Computed values

Within PBEsol, ordered Ta0.5Nb0.5VSi2 in #47 (at p = 12 GPa) is found to have a volume of 13.3 Å³/atom.
Ba3HfO9Ti2 in #35 was studied in SevenNet-0+D3(BJ) (machine-learned potential), where its volume equals 13.6 Å³/atom.
BNO4 in #82 was studied in WC, where its volume equals 8.0 Å³/atom.
Within PBEsol, GaBSb2 in P3m1 is found to have a volume of 22.9 Å³/atom.
AgGa4 in P-6m2 was studied in LDA, where its volume equals 17.0 Å³/atom.
C4Si2TaTi in #156 (+1.5% strain applied along the [0001] axis) was studied in MACE-MPA-0 (machine-learned potential), where its volume equals 12.2 Å³/atom.
HNiTa in #38 was studied in PBEsol, where its volume equals 9.9 Å³/atom.
Within PBEsol, ordered Cd0.5Hg0.5S in #115 is found to have a volume of 25.2 Å³/atom.
GePt2 in #194 (at p = 4.5 GPa) was studied in SevenNet-0 (machine-learned potential) (remark: doubtful: it relaxed to a cell whose proportions differ from the given one's by over 8%), where its volume equals 15.4 Å³/atom.
I3RbSr in #62 was studied in PBEsol, where its volume equals 43.2 Å³/atom.
ordered Hf0.25Ti0.75Si in #6 (+2% strain applied along the [010] axis) was studied in revPBE, where its volume equals 15.9 Å³/atom.
In experiments on unstrained SiC (P63mc), the volume is 10.34 Å³/atom (diffraction). 2H-silicon carbide (-0.75% strain applied along the [11-20] axis) was studied in GFN1-xTB (tight binding), where its volume equals 11.3 Å³/atom.
Within PBEsol, CuOPtSe in #160 (-0.5% equibiaxial strain in (10-10)) is found to have a volume of 14.0 Å³/atom.
Measurements on CuNaSe (P4/nmm) find a volume of 19.11 Å³/atom (diffraction). Within PET-MAD-S 1.6 (machine-learned potential), CuNaSe in #129 is found to have a volume of 18.6 Å³/atom.
ordered RuNi3Ge0.5Si1.5 in #6 was studied in SevenNet-l3i5 (machine-learned potential), where its volume equals 12.0 Å³/atom.
AsHfI in #156 (-2% equibiaxial strain in (0001)) was studied in PBE+D3(BJ), where its volume equals 26.4 Å³/atom.